We ran MACE-MPA-0 (machine-learned potential) on Ir2PtNi [Cmcm] (remark: without LO-TO splitting) and found that its highest Γ-point phonon frequency is 196 1/cm.
We ran r2SCAN meta-GGA on an isolated sheet of indium monoselenide and found that its electron effective mass is 0.20 m_e.
We ran DFT (PBEsol) on hexagonal GaIn₂Mg₃Ca₃ [P6̄2m] and found that its formation energy per atom is -0.37 eV per atom.
We ran PET-MAD-S 1.6 (machine-learned potential) on trigonal lithium hexafluorosilicate [P321] and found that its formation energy per atom is -3.40 eV per atom. Measurements on it find a formation enthalpy of -688.9 kcal/mol (298 K).
When Cr3C2 [Pnma] is calculated with r2SCAN meta-GGA, the cell parameter a is 5.439 Å, the unit-cell parameter b is 2.787 Å, the cell parameter along the c axis is 11.38 Å, the density ρ is 6.929 g/cm3, the mean nearest-neighbour distance is 2.002 Å and the distance from chromium to the closest atom in its first coordination shell is 1.986 Å. Experimentally, it has a = 5.533, b = 2.829, c = 11.472 Å (diffraction, on the paper's own axes) and a density of 6.7 g/cm³ (298 K).
We ran DD-PBE0 on PAt3 [R-3] (+1.5% biaxial strain in the (0001) plane, other dimensions held) and found that its calculated E_g (direct) is 1.794 eV.
We ran r2SCAN meta-GGA on cubic SnAu₃ [Fm3̄m] and found that its electronic density of states near the Fermi level (within about 0.2 eV) is 0.193 states/eV per atom.
We ran DFT (PBEsol) on AlB2-type niobium diboride [P6/mmm] (+6.75% [11̄00]/[112̄0] shear strain) and found that its calculated bandgap energy is 0.00 eV. In the lab, unstrained NbB2 (AlB2 type, P6/mmm) shows a band gap of 0 eV (a metal, no gap).